crystal & symmetry & system & theory & calculated band gap [eV] & expt. \\
\hline
Hf3CoGe2 & No. 62 & - & OFR2 & 0.0 & - \\
NbRh5 & Cmmm & (100) surface, 5.7 Å film & DFT-r2SCAN & 0.0 & - \\
TiSi2-type RuAl2 & - & - & DFT-r2SCAN & 0.2 & band gap = 0.3 eV (polycrystal, 95% dense, Arrhenius fit of resistivity above 500 K) \\
BaHgAsF & No. 129 & (100)-oriented surface, t_film = 8.9 Å & TM & 0.8 & - \\